First-principles data

According to DFT (PBE), Al₂PAs (P-4m2) (ε_biax = -1.2% in the (001) plane) has a unit-cell parameter a of 3.925 Å, a c lattice constant of 5.680 Å, a crystallographic density Dx of 3.034 g/cm3, a mean nearest-neighbor separation of 2.408 Å, a minimum distance from As to its nearest neighbors of 2.453 Å and a longest As bond length in the first coordination shell of 2.453 Å. At the DFT (PBE) level, calcium iridate (Cmcm) (remark: doubtful) shows a density of states at the Fermi level of 0.577 states/eV per atom and a largest local magnetic moment (spin contribution) of 0.303 Bohr magnetons. According to PBE0@PBE, LiAgCl2 (R-3m) (-1% uniaxial strain along [0001]) has a calculated direct band gap of 5.285 eV. According to PET-MAD-S 1.6 (machine-learned potential), a 2D slab of tungsten disulfide has an average in-plane Young's modulus of the sheet of 103.1 N/m. At the HSE06 hybrid DFT level, GeSi₂O₆ (C2) (-1.2% [100] uniaxial strain) shows a calculated direct band gap of 6.722 eV. At the DFT-LDA level, PbBaN₂C₂S₂Cl₂ (Pm) shows a calculated direct band gap of 2.829 eV. At the DFT (PBEsol) level, cubic SrTiO3 (Pm-3m) (+2% biaxial strain in the (001) plane) shows a crystallographic density Dx of 5.008 g/cm3, a mean nearest-neighbor separation of 2.119 Å, a minimum distance from Ti to its nearest neighbors of 1.926 Å, a longest Ti bond length in the first coordination shell of 1.987 Å and a perpendicular strain ε⊥ along the (001) normal of -1.108 %. Measurements on unstrained SrTiO3 (Pm-3m) find a density of 5.123 g/cm³ (298 K). At the PET-OMAD-S (machine-learned potential) level, CuAgCl₂ (P3m1) (under 6 GPa) shows a V/N of 18.5 A^3/atom. According to SevenNet-l3i5 (machine-learned potential), Ni (Fm-3m) has a V/N of 10.8 A^3/atom. Measurements on it find a volume of 10.94 Å³/atom (293 K, diffraction). At the SevenNet-l3i5 (machine-learned potential) level, Hf2ZrC3 (P-3m1) shows a formation energy per atom of -0.95 eV per atom. At the PBE0@PBE level, SnGeSeTe (R3m) (ε_biax = +1% in the (11-20) plane) shows a calculated direct band gap of 1.135 eV. At the GFN1-xTB (tight binding) level, WMoSe4 (P-6m2) (+0.8% biaxial strain in the (0001) plane) shows a calculated direct band gap of 1.206 eV. When unstrained WMoSe4 (alloy, P63/mmc) is measured, the smallest direct gap is 1.6 eV (80 K, reflectance).